Calculated properties

formula & space group & system & measured & theory & calculated smallest direct gap [eV] \\
\hline
AlB$_3$P$_4$ & #44 & - & - & rVV10 & 0.928 \\
ScInSi$_2$O$_7$ & #5 & - & - & HSE & 5.478 \\
K2NiF4-type Sr$_2$SnO$_4$ & #139 & +2% biaxial strain parallel to (100) & unstrained Sr2SnO4 (Cmce): optical gap 4.6 eV (roughly, at an unstated temperature, by optical absorption) & r2SCAN+rVV10 & 3.669 \\
rhombohedral CsGeBr$_3$ & - & -2% biaxial strain parallel to (0001) & - & WC & 1.493 \\
ordered Sn$_{0.2}$Si$_{0.8}$C & #44 & -4.5% biaxial strain parallel to (001) & - & PBE+D3(BJ) & 1.056 \\
ordered CdS$_{0.75}$Te$_{0.25}$ & #156 & -1.2% biaxial strain parallel to (0001) & - & PBEsol0 & 0.985 \\
HfSiO$_4$ & #166 & - & - & HSE & 5.326 \\
diamond (C) & - & - & smallest direct gap 7.3 eV (diamond, Γ25'v to Γ15c) & HSE06@PBE & 6.943 \\